TCNE (Pm-3m) was studied in rVV10 (remark: doubtful: two programs disagree under rVV10), where its ΔE relative to P21/c equals -148.6 meV/atom.
Within HSE06, Nb2Se3 (P21/m) ([001], [010] shear strain component = +3%) is found to have an electronic density of states near the Fermi level (within about 0.2 eV) of 0.274 states/eV per atom, a strain-induced change in total energy of 3.072 meV/atom and a shear stress of 1.594 GPa.
Within MACE-MPA-0 (machine-learned potential), Zn6Pd2Cr (C2/m) is found to have a polycrystalline shear modulus in the Voigt-Reuss-Hill approximation of 27.81 GPa, an aggregate Young's modulus Y (VRH) of 75.98 GPa, a Poisson's ratio (Voigt–Reuss–Hill average) of 0.366, a speed of sound (longitudinal, polycrystalline) of 3.993 km/s, an aggregate shear-wave velocity V_S of 1.835 km/s and a Debye temperature from elastic wave velocities of 251.4 K.
Within PBEsol, Ag5Ca4Sr (P4/mmm) (+1% biaxial (001) strain at constant perpendicular cell length) (remark: doubtful) is found to have an electronic density of states near the Fermi level (within about 0.2 eV) of 0.695 states/eV per atom.
CoIrScB2 (I-4m2) was studied in MACE-MPA-0 (machine-learned potential), where its formation enthalpy equals -0.65 eV per atom.
Within PBEsol, Ta5C4N (R-3m) is found to have an elastic stiffness constant C33 of 554.3 GPa, an elastic stiffness constant C44 of 244.0 GPa, a Poisson's ratio (Voigt–Reuss–Hill average) of 0.245, a speed of sound (longitudinal, polycrystalline) of 6.489 km/s, an aggregate shear-wave velocity V_S of 3.773 km/s and a Debye temperature from elastic wave velocities of 562.7 K.
Within LDA, Mg3SSe2 (P3m1) is found to have a calculated E_g^dir of 2.498 eV.
Cu5Ti3 (Cmmm) (at the lattice parameters of Ti3Co5) was studied in r2SCAN, where its electronic density of states near the Fermi level (within about 0.2 eV) equals 0.874 states/eV per atom.
Within rVV10, ZrTaSTe3 (P3m1) is found to have an electronic density of states near the Fermi level (within about 0.2 eV) of 0.684 states/eV per atom, a polycrystalline shear modulus in the Voigt-Reuss-Hill approximation of 20.46 GPa, an aggregate Young's modulus Y (VRH) of 51.19 GPa, an elastic stiffness constant C11 of 84.48 GPa, an elastic stiffness constant C12 of 21.24 GPa and an elastic stiffness constant C13 of 16.52 GPa.
PbMgCs2 (Cmcm) was studied in SOGGA, where its formation enthalpy equals -0.10 eV per atom.
Within vdW-DF, Rh3Ti5 (Im-3m) (remark: doubtful: it includes the strain energy of another functional's geometry) is found to have a formation enthalpy of -0.61 eV per atom.
PdRaCl6 (R-3m) was studied in PET-MAD-S 1.6 (machine-learned potential), where its volume equals 27.1 A^3/atom.
In the lab, unstrained Ba2OTe (P4/nmm) shows a volume of 31.49 Å³/atom (200 K, diffraction). Within MACE-MPA-0+D3(BJ) (machine-learned potential), Ba2OTe (P4/nmm) ((001) biaxial strain, ε = -3%) is found to have a volume of 30.4 A^3/atom.
Within TM, Al2AuPd (P4/mmm) is found to have a volume of 14.9 A^3/atom.
Al4Ir2Fe (I4/mmm) (at the lattice parameters of FeCo2Al4) was studied in r2SCAN, where its magnetic moment per atom equals 0.01 μ_B/atom.
Zr6C (P-31m) was studied in MS0, where its volume equals 21.1 A^3/atom.
Mn3N (P-6m2) was studied in PBEsol, where its elastic stiffness constant C13 equals 177.6 GPa, its elastic stiffness constant C33 equals 746.0 GPa, its elastic stiffness constant C44 equals 193.1 GPa, its Poisson's ratio (Voigt–Reuss–Hill average) equals 0.240, its speed of sound (longitudinal, polycrystalline) equals 8.694 km/s and its aggregate shear-wave velocity V_S equals 5.084 km/s.
La2Mg3O6 (R3m) was studied in LDA, where its calculated E_g^dir equals 0.716 eV.
Within HLE17, Sn3SiS4Se4 (P2/m) is found to have a calculated E_g^dir of 1.361 eV.
Within r2SCAN, AlBa2P2 (Cmc21) (remark: doubtful) is found to have an electronic density of states near the Fermi level (within about 0.2 eV) of 0.315 states/eV per atom.
Within PBEsol, GaNi12Fe2Ge (I4/mmm) is found to have an electronic density of states near the Fermi level (within about 0.4 eV) of 0.791 states/eV per atom, a degree of spin polarisation around E_F of -34.36 % and a largest on-site spin moment of 2.864 μB.
Mn4Fe3Ni (I4/mmm) was studied in MACE-MPA-0 (machine-learned potential), where its bulk modulus equals 122 GPa.
RuY (Pm-3m) (-2.25% strain applied along the [111] axis) was studied in PBEsol+DMFT, where its largest long-lived d-shell local moment in the paramagnetic state equals 0.108 μB, its maximum short-time (τ = 0) d-shell moment equals 1.436 μB and its quasi-particle mass in units of the bare band mass equals 1.122.
Within WC, Lu4Cu4Se7S (Imm2) is found to have a hole effective mass m_h* harmonically averaged over directions of 1.178 mₑ.
Within r2SCAN+D3(BJ), ZrSeTe (C2/m) is found to have an electronic density of states near the Fermi level (within about 0.2 eV) of 0.080 states/eV per atom.
Within HSE06, Ca2Cu2Zn (Immm) is found to have an electronic density of states near the Fermi level (within about 0.2 eV) of 0.501 states/eV per atom.
C18H8N4O2 (P21/c) (external pressure of 4 GPa) was studied in r2SCAN+D3(BJ), where its distance from hydrogen to the furthest atom in its first coordination sphere equals 1.080 Å and its relative volume change equals -13.89 %.
Within BEEF-vdW, Sn7Ge2Si5 (R3m) is found to have an electronic density of states near the Fermi level (within about 0.4 eV) of 0.099 states/eV per atom.
C4Cl6Ge2O4Ru (P21/c) (at 2 GPa) was studied in optB88-vdW (remark: doubtful), where its hole effective mass m_h* harmonically averaged over directions equals 3.636 mₑ.
Within r2SCAN+rVV10, PtVS4 (P2/m) is found to have a calculated bandgap energy of 0.00 eV.
AcCsSe2 (P63/mmc) was studied in SevenNet-l3i5 (machine-learned potential), where its formation enthalpy equals -1.80 eV per atom.
Within r2SCAN, Fe3Ta2Zr (P4/mmm) is found to have an electronic density of states near the Fermi level (within about 0.2 eV) of 0.643 states/eV per atom, a degree of spin polarisation around E_F of 35.16 %, a polycrystalline shear modulus in the Voigt-Reuss-Hill approximation of 76.47 GPa, an aggregate Young's modulus Y (VRH) of 199.6 GPa, an elastic stiffness constant C11 of 303.9 GPa and an elastic stiffness constant C12 of 106.2 GPa.